We ran r2SCAN on Hf2TaMoMn5 in R-3m and found that its density is 10.91 g/cm³, its energy above competing phases is 71 meV/atom, its cohesive energy is 4.82 eV/atom and its states at Fermi level is 0.85 per eV per atom. When Rh2WO7 in Pc is calculated with r2SCAN+rVV10 (remark: the magnetic order is undecided), the net magnetic moment is 0.14 μB/atom. When Ni4Pd11ZnSe2 in P4/mmm (double counting: fixed, bands: r2scan, kelvin: 600) is calculated with r2SCAN+DMFT at 600 K with a fixed double counting, paramagnetic, the paramagnet's gap by DMFT is 0.0 eV. We ran HSE06 on La2CuTiO6 in P2_1/m and found that its computed band gap is 3.08 eV. We ran r2SCAN+rVV10 on Cu2TeS in P-4m2 and found that its density is 5.85 g/cm³, its cohesive energy is 3.64 eV/atom and its states at Fermi level is 0.55 per eV per atom. When the (211) surface of RaZrO3 in Pm-3m is calculated with r2SCAN, the surface energy is 1.32 J/m2. When δ1-molybdenum mononitride is calculated with r2SCAN, the volume is 10.1 Å³/atom. Measurements on MoN (P63mc) find a volume of 10.01 Å³/atom (diffraction). We ran r2SCAN+U on Cu8Cd2Fe4Sc2Sb2O21 in P1 and found that its computed band gap is 1.13 eV.